Task: estimate the GAM result for NiCuBi2 (space group P-3m1).
Answer: mean atomic volume 22.3 Å^3/atom

Task: estimate the BEEF-vdW result for LaHfPd2 (space group P4/mmm).
Answer: mean atomic volume 21.8 Å^3/atom

Q: What does LDA give for ScSeCl (space group Pmmn)?
A: The mean atomic volume is 23.2 Å^3/atom.

Q: What does r²SCAN give for Sc3HfSn2C2 (space group P3m1)?
A: The mean atomic volume is 18.0 Å^3/atom.

Task: estimate the PBEsol result for inverse Heusler Fe2NiSi.
Answer: mean atomic volume 10.8 Å^3/atom

Task: estimate the HSE06 result for Ca2LaNbO6 (space group I4/m).
Answer: mean atomic volume 14.4 Å^3/atom

Task: estimate the PBEsol result for VPd2 (space group Immm).
Answer: mean atomic volume 13.8 Å^3/atom
Experimentally, it has a volume of 14.18 Å³/atom (diffraction).

Task: estimate the PBEsol result for lutetium(III) selenide (space group P-3m1).
Answer: mean atomic volume 26.8 Å^3/atom

Q: What does HISS give for Zn2SnTe2Se2 (space group P2)?
A: The mean atomic volume is 28.7 Å^3/atom.

Q: What does PET-OMAD-S (machine-learned potential) give for VTaO5 (space group C2/c)?
A: The mean atomic volume is 14.8 Å^3/atom.
In experiments on VTaO5 (Pnma), the volume is 16.19 Å³/atom (diffraction).

Q: What does SevenNet-0 (machine-learned potential) give for Ga2AlSb2As (space group Imm2)?
A: The mean atomic volume is 27.7 Å^3/atom.

Q: What does PBEsol give for Mo3Rh2Co (space group P-6m2) (P = 4 GPa)?
A: The mean atomic volume is 13.6 Å^3/atom.

Task: estimate the rVV10 result for KHI2 (space group C2/c).
Answer: mean atomic volume 37.2 Å^3/atom

Task: estimate the r²SCAN result for CoPt2Cu (space group C2/m).
Answer: mean atomic volume 13.5 Å^3/atom

Task: estimate the PBEsol result for Heusler HfPd2Sn (space group Fm-3m) (-1.6% biaxial strain in the (001) plane).
Answer: mean atomic volume 17.4 Å^3/atom

Q: What does GFN1-xTB (tight binding) give for InGa3Al4As8 (space group R3m)?
A: The mean atomic volume is 22.9 Å^3/atom.

Q: What does PBEsol give for K2Sn2Se5S (space group P1)?
A: The mean atomic volume is 30.4 Å^3/atom.

Q: What does MACE-MPA-0 (machine-learned potential) give for MgLu2SiO6 (space group R-3)?
A: The mean atomic volume is 10.5 Å^3/atom.

Task: estimate the rVV10 result for Mo2TeSe3 (space group C2/m).
Answer: mean atomic volume 22.8 Å^3/atom

Q: What does PET-OMAD-S (machine-learned potential) give for vacancy-ordered double perovskite cesium tellurium chloride?
A: The mean atomic volume is 31.6 Å^3/atom.
In experiments on it, the volume is 31.65 Å³/atom (diffraction).

Q: What does PET-OMat-S (machine-learned potential) give for indium monosulfide (space group Pnnm) (+0.5% (100) biaxial strain)?
A: The mean atomic volume is 26.6 Å^3/atom.
In experiments on unstrained InS (Pnnm), the volume is 23.29 Å³/atom (diffraction).

Q: What does r²SCAN give for Al4N3P (space group Cm)?
A: The mean atomic volume is 12.6 Å^3/atom.

Task: estimate the PBEsol result for LiGaTe2 (space group I4/mcm).
Answer: mean atomic volume 25.5 Å^3/atom

Q: What does PBEsol give for Hf2B3C (space group Imm2)?
A: The mean atomic volume is 9.4 Å^3/atom.